Computed values

SCAN gives the (112̄0) facet of hexagonal ordered Ta₀.₅Nb₀.₅C in P6̄m2 (9.2 Å thick) a computed E_g of 0.00 eV.
GGA-PBE predicts that tetragonal NV₂ in I4₁/amd has a computed E_g of 0.00 eV.
In the lab, Mg0.25Zn0.75O (alloy, wurtzite, P63mc) shows a band gap of 3.8 eV (film, 300 K, optical absorption). HSE06@PBE gives orthorhombic ordered Mg₀.₂₅Zn₀.₇₅O in Amm2 a computed E_g of 2.99 eV.
vdW-DF-cx gives monoclinic O₅TaV in P2₁/m a computed E_g of 1.52 eV.
revTPSS gives orthorhombic CMoN₂Ta₂ in Amm2 a computed E_g of 0.00 eV.
GGA-PBE gives monoclinic ordered Ge₀.₅Si₀.₅O₂ in P2₁/c a computed E_g of 2.69 eV.
LDA predicts that monoclinic ordered NiPS₁.₅Te₁.₅ in Cm has a computed E_g of 0.00 eV.
GGA-PBE predicts that monoclinic ordered Cs₀.₇₅Rb₀.₂₅GaS₂ in C2 has a computed E_g of 2.96 eV.
rev-vdW-DF2 predicts that rhombohedral BaClPSn in R3m has a computed E_g of 1.12 eV.
GGA-PBE gives cubic ordered Hf₀.₇₅Zr₀.₂₅N in Pm3̄m a computed E_g of 0.00 eV.
In experiments on AsIn (wurtzite, P63mc), the band gap is 0.44 eV (nanostructure, 300 K, polarized photocurrent spectroscopy). GGA-PBE predicts that the (112̄0) facet of wurtzite AsIn in P6₃mc (8.7 Å thick) has a computed E_g of 1.00 eV.
r²SCAN gives tetragonal BiSbY₂ in P4/mmm a computed E_g of 0.00 eV.
LDA predicts that Sn2S3Se in R-3m has a computed E_g of 0.54 eV.
optB86b-vdW gives the (0 1 0) facet of orthorhombic ordered Si₀.₂₅Ge₀.₇₅ in Imm2 (H-capped slab of thickness 19.6 Å) a computed E_g of 0.18 eV.
Measurements on bulk GaP (sphalerite, F-43m) find a band gap of 2.24 eV (298 K). GGA-PBEsol predicts that the (1 1 0) facet of zinc-blende GaP (17.3 Å thick) has a computed E_g of 0.96 eV.
GGA-PBEsol predicts that the (112̄0) facet of rhombohedral ordered Ga₀.₂₅Al₀.₇₅P₀.₇₅As₀.₂₅ in R3m (9.7 Å thick) has a computed E_g of 0.79 eV.
When bulk TeZn (cubic, F-43m) is measured, the band gap is 2.25 eV (300 K). GGA-PBEsol predicts that the (1 1 0) facet of cubic TeZn in F4̄3m (13.1 Å thick) has a computed E_g of 1.65 eV.
HSE06@PBE predicts that a (0001) film of Si3N4 (about 7 Å thick) has a computed E_g of 3.30 eV.
GGA-PBE predicts that the (0 1 0) facet of orthorhombic Ge₂IrPt in Pmc2₁ (18.8 Å thick) has a computed E_g of 0.00 eV.
In experiments on Ga0.25Al0.75N (alloy, wurtzite, P63mc), the band gap is 5.25 eV (film, 300 K, deep-UV photoluminescence). HSE gives cubic ordered Ga₀.₂₅Al₀.₇₅N in P4̄3m a computed E_g of 4.64 eV.
GGA-PBEsol gives the (112̄0) facet of rhombohedral CSi₃ in R3m (6.8 Å thick) a computed E_g of 0.00 eV.
r²SCAN predicts that ZnCdSn2O6 in R3 has a computed E_g of 1.98 eV.
In experiments on S2Sn (P-3m1), the band gap is 2.27 eV (monolayer). HSE06@PBE gives a two-dimensional crystal of 2H-S₂Sn (1L) a computed E_g of 2.37 eV.
HSE06+D3(BJ) gives Ca3NP in Pnma a computed E_g of 2.13 eV.